DFT results

LiHfPtTl (F-43m) by PET-OMAD-S (machine-learned potential) (remark: without LO-TO splitting) → maximum zone-center phonon frequency (no LO-TO splitting) 356 cm⁻¹
hexagonal SrIn5 (P6/mmm), +3.38% [11-20]/[0001] shear strain by OFR2 → electronic DOS in a window of about ±0.2 eV centered on the Fermi energy 0.489 states/eV per atom, strain energy 1.856 meV atom⁻¹, shear stress σs 0.645 GPa
monoclinic Mg2VO4 (C2/m) by r²SCAN+D3(BJ) → net spin moment 0.14 Bohr magnetons per atom
cubic MgTe (F-43m), +1% axial strain in the [110] direction by r2SCAN → lowest q = 0 optical phonon frequency ν_opt (minus sign if imaginary) 236.2 cm⁻¹, average lattice thermal conductivity at room temperature 19.42 W m⁻¹ K⁻¹, orientation-averaged phonon thermal conductivity at room temperature for isotopically pure material 20.66 W m⁻¹ K⁻¹
rhombohedral In5As2Sb3 (R3m) by PBEsol → atomic volume 32.0 A^3/atom
TeO2 (C2), -1.5% biaxial strain in the (100) plane by r2SCAN (remark: without LO-TO splitting) → maximum zone-center phonon frequency (no LO-TO splitting) 790 cm⁻¹; vs observed: TeO2 (P41212): highest zone-centre phonon 786 cm⁻¹ (at 85 K, by Raman scattering, on a single crystal)
Y3Ru2In (P4/mmm) by WC → atomic volume 21.2 A^3/atom
monoclinic CaMgAg2 (C2/m) by PBEsol → atomic volume 22.0 A^3/atom